Computed values

- Hf3TiCN3 (Amm2): r2SCAN V/N 11.4 A^3/atom
- Zr4TiNb3Ge4 (I-42m): LDA average DOS within approximately ±0.4 eV of the Fermi level 0.562 states/eV per atom
- BaPtSb (P-6m2): HSE06 average DOS within approximately ±0.2 eV of the Fermi level 0.540 states/eV per atom, average Fermi velocity 5.522 10⁵ m/s
- BaCaZn2Cd2 (P-3m1): HSE06 average DOS within approximately ±0.2 eV of the Fermi level 0.681 states/eV per atom
- Cd2Si2AsN3 (C2): r2SCAN (remark: doubtful: it relaxed to a cell whose proportions differ from the given one's by over 8%) V/N 15.1 A^3/atom
- FeAl2 (Fmmm): PBEsol ΔHf -0.30 eV/atom [observed: FeAl2 (P-1): formation enthalpy -18.9 kcal/mol (298 K)]
- AlNbO4 (aluminum orthoniobate) (F-43m): SevenNet-0+D3(BJ) (machine-learned potential) ΔHf -2.67 eV/atom
- cubic perovskite BaNbO3: SCAN V/N 13.7 A^3/atom [observed: volume 13.18 Å³/atom (diffraction)]
- PbHg4Se2Te3 (R3m): LAK (remark: doubtful: it includes the strain energy of another functional's geometry) ΔHf -0.06 eV/atom
- Nb3CoAl3Ga2 (P-62m): LDA average DOS within approximately ±0.2 eV of the Fermi level 1.045 states/eV per atom, maximum local spin moment 0.000 μB
- Sr4SbPBr2 (I-4m2): HSE06 calculated energy band gap 1.89 eV
- MoAlSi (Fdd2): HSE12s+SOC average DOS within approximately ±0.2 eV of the Fermi level 0.422 states/eV per atom